When the (1 1 0) surface of La2YCu3O6 (C2/m) (thickness t = 10.8 Å) is calculated with DFT-LDA, the calculated smallest valence-to-conduction band gap at the same k-point is 2.311 eV.
We ran HSE on the neutral V_{Sr} defect in SrPb2O2Cl2 (C2/m) (28-atom supercell) and found that its calculated widest DOS gap near the Fermi level EF is 2.733 eV, its calculated gap between the highest occupied and lowest unoccupied levels is 0.641 eV, its total spin magnetic moment of the cell is 2 μ_B and its highest spin moment of any atom is 0.328 μ_B.
We ran HSE on Zn2Si2PSbAs2 (C2) and found that its formation energy from the elements is -0.2 eV atom⁻¹.
When the (11-20) surface of Zr4InGeN2 (P-6m2) (thickness t = 6.5 Å) is calculated with r²SCAN, the work function φ is 3.4 eV.
When a neutral Ni-on-Re antisite in NiRe2O8 (P-3m1) (33-atom cell) is calculated with rVV10, the total spin magnetic moment of the cell is 7 μ_B and the highest spin moment of any atom is 1.505 μ_B.
We ran WC on the neutral Ti_{Sn} defect in Ti4SnC2Se (P-6m2) (32-atom supercell) and found that its density of states within about 0.4 eV of the Fermi energy is 0.547 states/eV per atom.
When the Mo_{Ti} defect in TiNi2ZnAl4 (I4/mmm) (site fraction 1/4) is calculated with PET-MAD-S 1.6 (machine-learned potential), the substitutional energy is 0.5 eV.
We ran PET-OMat-S (machine-learned potential) on AgAu3Cu2Ga4 (Amm2) and found that its largest normal-mode wavenumber at the simulation cell's Brillouin-zone center is 216.4 cm⁻¹ and its alloy formation enthalpy from the I4mm parent compounds Ag2CuGa2 and Au2CuGa2 is -2.951 meV atom⁻¹.
We ran r2SCAN+D3(BJ)-ATM on the (1 0 0) surface of tetragonal Na3SbS4 (P-421c) (thickness t = 10.6 Å) and found that its calculated smallest valence-to-conduction band gap at the same k-point is 2.587 eV.
We ran N12 on the Cd_{In} defect in Mg5Zn2In (Fmmm) (site fraction 1/4) and found that its density of states within about 0.4 eV of the Fermi energy is 0.367 states/eV per atom.
When the (1 1 0) surface of TaNb2Mo3 (Amm2) (thickness t = 7.8 Å) is calculated with GGA-PBEsol, the density of states within about 0.2 eV of the Fermi energy is 0.883 states/eV per atom.
We ran HSE on the (11-20) surface of KCrO2 (P63/mmc) (thickness t = 7.6 Å) (remark: not the ground state) and found that its highest spin moment of any atom is 2.660 μ_B.
When the (11-20) surface of LuTlPo2 (R-3m) (thickness t = 6.6 Å) is calculated with r²SCAN, the calculated smallest valence-to-conduction band gap at the same k-point is 0.936 eV.
We ran r²SCAN on Sc6Zn5Sn (Cmmm) and found that its volume is 19 Å³/atom.
We ran BEEF-vdW on YAgSn2S4 (P2/m) and found that its formation energy from the elements is -0.9 eV atom⁻¹.
When Ba6ZrO8 (Fm-3m) is calculated with SevenNet-l3i5 (machine-learned potential), the volume is 22 Å³/atom.
When the (11-20) surface of Ru3Ni (P-6m2) (thickness t = 5.3 Å) is calculated with optB86b-vdW (remark: doubtful: it includes the strain energy of another functional's geometry), the surface energy σ is 3.5 J m⁻².
We ran GGA-PBEsol on the Rh_{Ge} defect in A15 Nb3Ge (12.5% Rh doping) and found that its density of states within about 0.4 eV of the Fermi energy is 0.987 states/eV per atom.
When a 2D slab of ordered Hf0.25Zr0.75S2 (P2/m) (2-layer) is calculated with HSE03, the ionisation energy is 7.0 eV.
When SnZnS2 (Cm) is calculated with HSE06+D3, the volume is 23 Å³/atom.
When AgGaTe2 (R3m) is calculated with HSE (remark: doubtful: it includes the strain energy of another functional's geometry), the formation energy from the elements is -0.3 eV atom⁻¹. In experiments on AgGaTe2 (I-42d), the formation enthalpy is -140.2 kJ/mol.
When a (100) surface slab of SrTeO4 (thickness ~8 Å, Se replacing the outermost O atoms) is calculated with GGA-PBEsol, the mean nearest-neighbour (NN) spacing is 2.084 Å, the distance between the outermost atomic planes is 9.322 Å and the dNN between a substituted site and the rest of the film is 2.735 Å.
When Ti3Zn3N (Fd-3m) is calculated with MS-B86bl (remark: doubtful: it includes the strain energy of another functional's geometry), the formation energy from the elements is -0.7 eV atom⁻¹.
We ran SevenNet-l3i5 (machine-learned potential) on the Ag_{Ir} defect in IrNiCu2Al4 (Cmm2) (site fraction 1/4) and found that its substitutional energy is 2.5 eV.
We ran r²SCAN on BaSrZn4AlSn3 (I212121) and found that its mean separation ⟨d⟩ between strontium and its 16 closest neighbors is 3.579 Å.
We ran HSE06+D3 on CdI2 (C2/m) and found that its volume is 37 Å³/atom. In experiments on CdI2 (P3m1), the volume is 35.45 Å³/atom (diffraction).
When HfTaS2Se2 (Cm) is calculated with optB88-vdW, the density of states within about 0.2 eV of the Fermi energy is 0.370 states/eV per atom.
We ran HSE on CaPd4Al6 (P-6m2) and found that its density of states within about 0.4 eV of the Fermi energy is 0.287 states/eV per atom.
We ran HSE on ZrIr5P (P4/mmm) and found that its density of states within about 0.4 eV of the Fermi energy is 0.358 states/eV per atom.
We ran r2SCAN+D3(BJ) on the Ge_{Mo} defect in rhombohedral MoS2 (site fraction 1/16) (remark: doubtful: the moment doesn't fit the electron count, so bands are partly filled on this k-mesh) and found that its calculated widest DOS gap near the Fermi level EF is 0.862 eV and its calculated gap between the highest occupied and lowest unoccupied levels is 0.000 eV.
We ran HSE on a (010) surface slab of Hf3Pt2PdZnIn2 (thickness ≈ 13 Å, indexed as {10-10} in the underlying hexagonal cell, Cd substituted for the outermost In) and found that its work function φ is 4.2 eV.
When Co2Ni7PtPd2 (I4mm) is calculated with r²SCAN, the volume is 12 Å³/atom.